Simulation summary

monoclinic gallium(III) selenide / LAK / lattice parameter along the a axis: 6.821 Å / lattice parameter b: 11.999 Å / length of lattice vector c: 6.800 Å / angle between the a and c axes: 108.61 deg [lab value: a = 6.66 Å (diffraction structure determination, on the paper's own axes)]
monoclinic bismuth oxide, at the r²SCAN equilibrium geometry / evGW0 / computed smallest direct gap: 3.84 eV [lab value: Bi2O3 (β, tetragonal, P-421c): band gap 2.58 eV]
cubic copper(I) fluoride (F4̄3m, cubic) / r2SCAN+D4 / lattice parameter along the a axis: 4.763 Å
TiBe12 (I4/mmm) / RPBE / elastic tensor component C33: 280 GPa / elastic tensor component C44: 122 GPa / elastic tensor component C66: 111 GPa
tetragonal Ru₂CeSi₂ (I4/mmm, tetragonal) / revPBE / lattice parameter along the a axis: 4.215 Å / length of lattice vector c: 9.756 Å [lab value: a = 4.19, c = 9.78 Å]
gallium nitride / r2SCAN+D4 / low-frequency dielectric constant: 9.8 [lab value: static permittivity 8.9 (wurtzite, 298 K)]
L12 scandium trialuminide / r2SCAN+rVV10 / orientation-averaged shear modulus G: 81.0 GPa / E (polycrystalline average): 189 GPa / effective isotropic Poisson ratio: 0.169 / elastic tensor component C11: 200 GPa / elastic tensor component C12: 43.1 GPa / elastic tensor component C13: 43.1 GPa [lab value: shear modulus 68 GPa, Young's modulus 166 GPa (295 K), Poisson's ratio 0.22 (L1_2, 298 K)]
tetragonal copper indium telluride (I4̄2d, tetragonal) / r2SCAN+rVV10 / energy required to separate the solid into free neutral atoms: 3.28 eV atom⁻¹ [lab value: cohesive energy 2.78 eV per atom (mass spectrometry)]
zircon-type thulium phosphate / revTPSS, Reuss's bound, as under hydrostatic pressure / compression modulus: 146 GPa [lab value: bulk modulus 144 GPa (zircon, 300 K, high-pressure XRD)]
antifluorite potassium oxide (Fm3̄m, cubic) / BLYP / cell volume per atom: 23.5 Å3/atom [lab value: volume 22.22 Å³/atom (diffraction)]
tetragonal mercury indium selenide (I4̄, tetragonal) / BEEF-vdW / lattice parameter along the a axis: 6.074 Å / length of lattice vector c: 11.851 Å [lab value: a = 5.764, c = 11.8 Å]
211 MAX phase AlTi₂C / DFT (r2SCAN) / compression modulus: 148 GPa [lab value: bulk modulus 144 GPa (MAX phase)]